Computed values

tetragonal CaCl2 (P42/mnm, no. 136) / HSE06 / calculated smallest direct gap: 6.869 eV [expt.: CaCl2 (Pnnm): band gap = 10.5 eV (single crystal, XPS and quantum yield)]
monoclinic As4O5 (P21/m, no. 11) / MS0 / calculated smallest direct gap: 2.429 eV
tetragonal MgAl2Se4 (I-42m, no. 121), +1.5% biaxial strain in the (001) plane / r2SCAN+D3(BJ) / calculated smallest direct gap: 2.750 eV
orthorhombic RuAl2 (Fddd, no. 70), -2% biaxial strain in the (001) plane / HSE06 / calculated smallest direct gap: 1.795 eV / energy difference ΔE with respect to the unstrained lattice: 14.20 meV per atom / average in-plane normal stress (+ tensile, − compressive): -8.741 GPa
monoclinic SrTiP2O8 (C2/m, no. 12), on the lattice of SrHfP2O8 / rSCAN / calculated smallest direct gap: 2.874 eV
orthorhombic Rb2K3LiO2Te (Pmm2, no. 25) / r²SCAN / calculated smallest direct gap: 1.252 eV
wurtzite ZnS (P63mc, no. 186), +2% biaxial strain in the (10-10) plane, other dimensions held / PBEsol / calculated smallest direct gap: 1.907 eV [expt.: unstrained ZnS (2H, P63mc): band gap = 3.91 eV (2 K, gap at Gamma)]
tetragonal Rb4Sr4AsPBi2 (I4mm, no. 107), on the lattice of Cs4Sr4AsPBi2 / HSEsol / calculated smallest direct gap: 1.194 eV
triclinic RbICl (P1, no. 1), on the lattice of KICl / HSE06 / calculated smallest direct gap: 2.959 eV
tetragonal Rb2MgSiS4 (I-42m, no. 121) / HSE06 / calculated smallest direct gap: 4.748 eV
alpha-GeTe, +3% uniaxial strain along [11-20], other dimensions held / LDA / calculated smallest direct gap: 0.789 eV
trigonal ordered ZnS0.5Se0.5 (P3m1, no. 156), +1% biaxial strain in the (0001) plane, other dimensions held / OFR2 / calculated smallest direct gap: 1.651 eV
trigonal ZnO (P3m1, no. 156), +2.4% biaxial strain in the (0001) plane / LDA / calculated smallest direct gap: 0.608 eV [expt.: unstrained ZnO (P63mc): band gap = 3.2 eV (bulk)]
cubic Cu3PSe4 (P-43m, no. 215), +0.5% biaxial strain in the (001) plane / HSE06 (remark: doubtful) / calculated smallest direct gap: 0.685 eV [expt.: unstrained Cu3PSe4 (Pmn21): band gap = 1.35 eV (optical band gap)]
orthorhombic InGa3P3As (Amm2, no. 38), +1% uniaxial strain along [001], other dimensions held / HSE06 / calculated smallest direct gap: 1.629 eV / energy difference ΔE with respect to the unstrained lattice: 0.853 meV per atom / uniaxial tensile stress (negative in compression): 1.219 GPa
beta-Ga2Se3, +4.5% biaxial strain in the (010) plane / PBEsol+D3 / calculated smallest direct gap: 0.825 eV [expt.: unstrained Ga2Se3 (β, Cc): band gap = 1.98 eV (300 K, electrical)]